DFT results

## SnGeS₃Se [#12], Cl_S (next to 1 Ge and 2 Sn), site fraction 1/12
r2SCAN results
lattice constant a: 12.63 Å
lattice parameter b: 7.110 Å
unit-cell edge length c: 7.397 Å
average distance from the impurity site to the 3 nearest atoms: 2.791 Å
relative change in volume per atom: 0.916 %

## NiAl₂ [#164]
r2SCAN results
lattice constant a: 2.770 Å
unit-cell edge length c: 6.056 Å

## Hf₂GeSi₃ [#5]
PBEsol results
lattice constant a: 5.058 Å
lattice parameter b: 8.610 Å
unit-cell edge length c: 5.125 Å
calculated density: 8.790 g/cm3
mean nearest-neighbour distance: 2.643 Å
interaxial angle β in the conventional cell: 119.5 degrees

## ReO₃ [#182], ε_biaxial = +1.5%, strain plane (0001)
PBEsol results
lattice constant a: 4.920 Å
observed: unstrained ReO3 (P6322): a = 4.85, c = 4.48 Å (powder X-ray diffraction)

## TiTa₃C₃ [#160]
LDA results
lattice constant a: 3.072 Å
unit-cell edge length c: 29.79 Å
calculated density: 12.82 g/cm3
mean nearest-neighbour distance: 2.141 Å
shortest interatomic distance: 2.123 Å

## InGa₅N₆ [#156]
r2SCAN results
lattice constant a: 3.244 Å
unit-cell edge length c: 15.94 Å

## LiAg₃ [#139]
PBEsol results
lattice constant a: 3.987 Å
unit-cell edge length c: 8.040 Å
calculated density: 8.588 g/cm3
mean nearest-neighbour distance: 2.819 Å
shortest interatomic distance: 2.819 Å

## MoSSe [#187], As_Se (site 1 of 2), site fraction 1/12
PBE+D3(BJ) results
lattice constant a: 3.216 Å
unit-cell edge length c: 24.57 Å
average distance from the impurity site to the 3 nearest atoms: 2.538 Å
relative change in volume per atom: -0.733 %